Computed values

## ordered In0.5Ga0.5AlSe3 [R3], [11-20] axis strained uniaxially by +1%
PET-MAD-S 1.6 (machine-learned potential) results
volume: 22.1 Å³/atom

## ordered Mg0.5Zn0.5O [P3m1], [0001] axis strained uniaxially by +0.8%
LDA results
volume: 11.5 Å³/atom

## Ba2TiPbO6 [P4/mmm], under 2.5 GPa pressure
PBE results
volume: 14.4 Å³/atom

## thortveitite-type scandium pyrosilicate
PET-MAD-S 1.6 (machine-learned potential) results
volume: 11.5 Å³/atom
expt.: volume = 11.47 Å³/atom (diffraction)

## HfSSe [P2/m], -0.5% uniaxial strain along [001]
PBE+D3(BJ) results
volume: 22.9 Å³/atom

## GeS (germanium(II) sulfide) [R3m], biaxial ε∥ = +1.5%, (0001) plane
PBE results
volume: 21.3 Å³/atom
expt.: unstrained GeS (Pnma): volume = 20.48 Å³/atom (diffraction)

## RuWCrN3 [P3m1]
MACE-MPA-0 (machine-learned potential) results
volume: 9.8 Å³/atom

## Sc2Te3 (scandium sesquitelluride) [R-3m]
LDA results
volume: 27.3 Å³/atom
expt.: Sc2Te3 (Fddd): volume = 29.41 Å³/atom (298 K, diffraction)

## YLuSbBi [R3m]
MACE-MPA-0 (machine-learned potential) results
volume: 30.0 Å³/atom

## zinc-blende gallium mononitride, under 4.5 GPa pressure
PET-OMat-S (machine-learned potential) results
volume: 11.5 Å³/atom
expt.: GaN (P63mc) at ambient pressure: volume = 11.52 Å³/atom (diffraction)

## GaB2N2P [Amm2]
r²SCAN+rVV10 results
volume: 13.0 Å³/atom

## Sr3AsBi [Pm-3m]
r²SCAN+SOC results
volume: 40.2 Å³/atom